When Chevrel Mo3Se4 is calculated with DFT (PBEsol), the density is 6.93 g/cm^3, the decomposition energy (negative if stable) is 66 meV per atom and the N(EF) is 0.76 per eV per atom. Measurements on Mo3Se4 (R-3) find a density of 6.8 g/cm³ (X-ray density from lattice parameters). We ran r2SCAN+rVV10 on ordered HgTe0.8Se0.2 (space group P3m1) and found that its heat of formation is -0.16 eV atom⁻¹. We ran DFT (r2SCAN) on the (110) face of molybdenum nickel phosphide MoNiP (space group Pnma) (spin polarization neglected) and found that its surface energy per unit area is 1.92 J/m^2. When the barium calcium zirconium oxide BaCa7Zr12O32 (space group Cm) is calculated with DFT (r2SCAN), the modulus of rigidity is 49 GPa and the tensile modulus is 129 GPa. We ran r2SCAN+U on the (100) face of bismuth nickel vanadium oxide BiNiVO5 (space group P-1) and found that its VBM depth below vacuum is 5.87 eV. When the lanthanum yttrium oxide LaY3O6 (space group Ia-3) is calculated with r2SCAN+rVV10, the density is 5.33 g/cm^3, the decomposition energy (negative if stable) is 30 meV per atom and the cohesive energy per atom is 7.28 eV atom⁻¹. We ran r2SCAN+rVV10 on high-pressure orthorhombic FeP4 and found that its average volume per atom is 14.0 Å³ per atom. Measurements on it find a volume of 14.13 Å³/atom (diffraction). When Ti8W2Ir intermetallic (space group C2/m) is calculated with DFT (r2SCAN), the incompressibility is 158 GPa. When a Na dopant on a Hg site (Na_Hg) in mercury beryllium telluride HgBeTe2 (space group I-42d) is calculated with the study of a defect (r2SCAN+rVV10, against HSE06's band edges), the formation energy of the defect with the Fermi level at mid-gap, under growth conditions that favour it is 0.16 eV. We ran DFT (r2SCAN) on ScTa2Al4 intermetallic (space group I4/mmm) and found that its heat of formation is -0.39 eV atom⁻¹. We ran DFT (r2SCAN) on BaW31 intermetallic (space group Fm-3m) and found that its average volume per atom is 16.2 Å³ per atom. When the In32CP31(211) surface (space group P-43m) is calculated with r2SCAN+rVV10, the surface energy per unit area is 1.03 J/m^2. When the cobalt nickel aluminum silicide CoNi2AlSi5 (space group C2/c) is calculated with DFT (r2SCAN), the average volume per atom is 13.0 Å³ per atom. We ran r2SCAN+rVV10 on the strontium phosphide SrP3 (space group C2/m) and found that its density is 3.39 g/cm^3, its decomposition energy (negative if stable) is -44 meV per atom and its cohesive energy per atom is 3.94 eV atom⁻¹. We ran DFT (r2SCAN) on Zn4CrSn3P16O48 (space group P1) and found that its incompressibility is 33 GPa. When the (20-1) face of tantalum selenide TaSe3 (space group P21/m) is calculated with r2SCAN+rVV10, the work function is 5.42 eV. We ran hybrid DFT (HSE06) on BiIn12Sb3O28 (space group C2/m) and found that its average volume per atom is 12.2 Å³ per atom. When the (110) face of Ti4ZnBi2 intermetallic (space group I4/mcm) is calculated with r2SCAN+rVV10, the work function is 4.72 eV. When the titanium tin oxide TiSnO4 (space group P-421m) is calculated with hybrid DFT (HSE06), the computed electronic band gap is 3.53 eV. We ran r2SCAN, harmonic on the platinum sulfide PtS (space group P42/m) and found that its min ω_opt(Γ) (r2SCAN, < 0 if imaginary) is 79 cm-1, its highest zone-centre mode frequency from r²SCAN, neglecting LO–TO splitting is 443 cm-1, its lowest phonon frequency at cell-doubling wave vectors from r2SCAN (negative values denote imaginary modes) is 45 cm-1, its most negative vibrational frequency with the r2SCAN meta-GGA (0 if all frequencies are real) is 0 cm-1, its ω_max (r2SCAN) is 443 cm-1 and its avg. phonon freq. (DFT, r2SCAN) is 244 cm-1. We ran hybrid DFT (HSE06) on Na8Tl7Ni8CoF48 (space group P312) and found that its site magnetic moment (max.) is 3.21 μ_B and its saturation magnetization is 0.23 T. When the (001) surface of Eu2CoAl4Si2 (space group I4/mmm) is calculated with DFT (r2SCAN) (remark: on (001), next to Eu and Si), the H2 dissociation barrier starting from the gas-phase molecule at the r2SCAN level is 0.581 eV, the r2SCAN dissociative adsorption energy of H2 (adjacent fragments) is 0.35 eV and the r2SCAN transition-state energy for H2 dissociation is 0.58 eV. We ran RPBE on LaScCu4 (space group P6/mmm) and found that its C adsorption energy (RPBE) is 1.95 eV. We ran DFT (r2SCAN) on the silver mercury oxide AgHgO2 (space group C2/m) and found that its density is 9.29 g/cm^3, its decomposition energy (negative if stable) is 26 meV per atom, its cohesive energy per atom is 2.49 eV atom⁻¹ and its N(EF) is 0.11 per eV per atom. We ran DFT (PBEsol) on W7Mo24Pt (space group Fm-3m) and found that its density is 12.75 g/cm^3, its decomposition energy (negative if stable) is 35 meV per atom and its N(EF) is 0.73 per eV per atom. When Cr on Hf's site in Hf(CN2)2 (space group Pbcn) is calculated with r2SCAN, against HSE06's band edges, the donor level below the CBM is 3.79 eV, the EA − EV is 0.92 eV, the energy separation between the deepest defect level and the nearest band edge is 0.92 eV, the defect luminescence band maximum is 2.41 eV and the classical energy barrier to non-radiative capture at the defect is 2.79 eV. We ran DFT (r2SCAN) on the calcium nickel nitride Ca2NiN2 (space group I4/mmm) and found that its density is 3.63 g/cm^3, its decomposition energy (negative if stable) is -55 meV per atom and its cohesive energy per atom is 4.53 eV atom⁻¹. When BiSbO4 (space group I41/a) is calculated with DFT (r2SCAN), the heat of formation is -1.39 eV atom⁻¹. We ran MS2 on LaPd2In2 intermetallic (space group P21/m) and found that its density is 9.17 g/cm^3 and its N(EF) is 0.44 per eV per atom. We ran DFT (r2SCAN) on the (102) surface of chalcopyrite ZnSiP2 (space group I-42d) and found that its surface energy per unit area is 1.01 J/m^2. When a Cr dopant on a Ga site (Cr_Ga) in AgGaTeS (space group Cc) is calculated with the study of a defect (r2SCAN+rVV10, against HSE06's band edges), the formation energy of the defect with the Fermi level at mid-gap, under growth conditions that favour it is 1.46 eV. When Li2MgGeTe4 (space group I-42m) is calculated with DFT (r2SCAN), the modulus of rigidity is 12 GPa and the tensile modulus is 31 GPa.